First-principles data

We ran r2SCAN meta-GGA on the (110) facet of V5WRu4 [P4/mmm] (8.5 Å slab) and found that its electronic density of states near the Fermi level (within about 0.2 eV) is 0.930 states/eV per atom.

We ran rVV10 on a neutral Ga-on-Zn antisite in Sc3ZnGa2 [P4/mmm] (24-atom cell) and found that its electronic density of states near the Fermi level (within about 0.4 eV) is 0.586 states/eV per atom.

When Sr2Ni4GeSi [P-3m1] is calculated with r2SCAN meta-GGA, the formation enthalpy is -0.45 eV atom⁻¹.

We ran HSEsol on the Mn_S defect (site 1 of 3) in ZrS3 [P21/m] (1/24 substitution) and found that its calculated largest Eg near the Fermi energy is 0.434 eV, its calculated gap between the highest occupied and lowest unoccupied levels is 0.000 eV and its largest local spin magnetic moment μ_spin is 4.369 μ_B. Experimentally, undoped ZrS3 (monoclinic, P21/m) has an optical gap of 2.17 eV (single crystal, optical transmission).

When the Ga_Sb defect in Au2Sb [P63/mmc] (1/8 substitution) is calculated with HSE06 hybrid DFT, the substitution energy E_sub is -0.32 eV.

When rock-salt NaCl [Fm-3m] is calculated with DFT (PBEsol), the calculated band gap is 4.99 eV. In the lab, it shows a band gap of 8.5 eV (NaCl structure, approximate value).

When Sc3CuCd3Si2 [P-62m] is calculated with SevenNet-l3i5 (machine-learned potential), the V/N is 19.1 A^3/atom.

When NaAlP2Se6 [C2] is calculated with MACE-MPA-0+D3(BJ) (machine-learned potential), the V/N is 23.8 A^3/atom.

We ran HSE06 hybrid DFT on the (100) facet of Pt4Si [P4/nmm] (7.9 Å slab) and found that its work function is 5.29 eV.

We ran N12 on the (110) facet of MnRh2Ga [Fm-3m] (10.6 Å slab) and found that its work function is 4.30 eV.

When the P_Ga (q = 0) defect (site 3 of 6) in InGa6P3Sb4 [Cm] (42-atom supercell, referenced to the pure elements) is calculated with DFT (PBEsol), the ΔEf is 1.85 eV.

We ran DFT-LDA on the Va_P (q = 0) defect (6-fold site) in CaRu6P4 [P-6m2] (33-atom supercell, referenced to the pure elements) (remark: doubtful: it includes the strain energy of another functional's geometry) and found that its ΔEf is 5.11 eV.

We ran HSE06 hybrid DFT on SrCaZn2Cl8 [I-4] and found that its calculated band gap is 5.89 eV.

When the (11-20) surface of BaIrSbO6 [P312] (8.0 Å film) is calculated with DFT (PBEsol), the conduction band minimum below the vacuum level is 5.41 eV.

When Hf2MoWO10 [Pm] is calculated with SCAN, the CBM effective mass is 0.97 m_0.

When TiNbPd14 [Cmmm] is calculated with N12 (remark: doubtful), the electronic density of states near the Fermi level (within about 0.4 eV) is 0.744 states/eV per atom.

We ran GW (G₀W₀@HSE06) on Zn2Hg3SeTe4 [C2] and found that its calculated band gap is 0.77 eV.

We ran HSE06 hybrid DFT on CoAs2O6 [P-31m] (remark: not the ground state) and found that its largest local spin magnetic moment μ_spin is 2.757 μ_B. Experiment gives it an ordered moment of 2.66 μB (for Co, low-temperature neutron powder diffraction).

When the Va_Cu (q = 0) defect (site 4 of 4) in AuCu7Sn8 [P-3m1] (48-atom supercell, referenced to the pure elements) is calculated with AM05 (remark: doubtful: it includes the strain energy of another functional's geometry), the ΔEf is 0.61 eV.

We ran PBEsol+D3 on the Va_Ga (q = 0) defect (next to 3 As and 1 P) in Ga3AlPAs3 [P3m1] (supercell of 32 atoms) and found that its largest local spin magnetic moment μ_spin is 0.447 μ_B.

When Nb12CuPb3 [Fm-3] is calculated with PET-MAD-S 1.6 (machine-learned potential), the polycrystalline shear modulus in the Voigt-Reuss-Hill approximation is 49.29 GPa, the Young's modulus E in the Hill approximation is 131.5 GPa, the Γ-point frequency of the computational cell's topmost phonon branch is 206.5 cm^-1, the energy relative to the composition-weighted average of Nb3Cu and Nb3Pb in their Pm-3n forms is 13.58 meV atom⁻¹, the Poisson's ratio (Hill) is 0.334 and the longitudinal wave velocity of the polycrystalline aggregate is 4.451 km s⁻¹.

We ran DFT (PBEsol) on HfIrAl2 [Cmcm] and found that its bulk modulus K is 156 GPa.

When Al4Se5S [Cm] is calculated with rVV10, the mh* (harmonic average over directions) is 0.530 m_0, the polycrystalline shear modulus in the Voigt-Reuss-Hill approximation is 19.12 GPa, the Young's modulus E in the Hill approximation is 49.18 GPa, the Γ-point frequency of the computational cell's topmost phonon branch is 424.6 cm^-1, the energy relative to the composition-weighted average of Al2S3 and Al2Se3 in their Cmc21 forms is 8.901 meV atom⁻¹ and the Poisson's ratio (Hill) is 0.286.

When TaMoAs2 [P-3m1] is calculated with MACE-MPA-0 (machine-learned potential), the formation enthalpy is -0.30 eV atom⁻¹.

We ran DFT-LDA on Hg substituting for Ga in UCoGa [P-62m] (16.7% Hg) and found that its electronic density of states near the Fermi level (within about 0.4 eV) is 1.709 states/eV per atom, its spin polarization near the Fermi level is 25.21 %, its M_tot per cell is 4.177 μ_B and its largest local spin magnetic moment μ_spin is 0.864 μ_B.

We ran r2SCAN+rVV10 on the O_i (q = 0) defect in Ca2Au4AgAl3 [P-4m2] (30-atom supercell, referenced to the pure elements) and found that its ΔEf is -3.67 eV.

When LaCoH6 [R-3m] is calculated with DD-r2SCANH, the calculated largest Eg near the Fermi energy is 3.346 eV and the calculated gap between the highest occupied and lowest unoccupied levels is 3.346 eV.

When the (100) facet of MgTiO3 [P-1] (10.0 Å slab) is calculated with HSE06 hybrid DFT, the surface energy γ is 0.81 J/m².

We ran PET-OMat-S (machine-learned potential) on the Va_Se (q = 0) defect (next to 2 In and 1 Sn) in InSnSe3 [P-1] (30-atom supercell, referenced to the pure elements) and found that its ΔEf is 0.98 eV.

When Ta2AuAl [P4/mmm] is calculated with BEEF-vdW, the bulk modulus K is 172 GPa.

We ran vdW-DF2 on a (100) film of HfGe2BiO8 (about 10 Å thick) and found that its work function is 7.08 eV.

We ran r2SCAN-L on the (10-10) facet of Ag5Al [P-62m] (17.1 Å slab) and found that its electronic density of states near the Fermi level (within about 0.2 eV) is 0.313 states/eV per atom.